Computed values

Experimentally, unstrained MgWO4 (P2/c) has a volume of 11.00 Å³/atom (diffraction).
Task: estimate the HSE06 result for wolframite-type magnesium tungstate (uniaxially strained by -1.5% along [010]).
Answer: atomic volume 10.9 Å3/atom

Q: What does HSE06 give for CsPbInCl6 (P312) ((0001) in-plane biaxial strain of +0.75%)?
A: The atomic volume is 37.8 Å3/atom.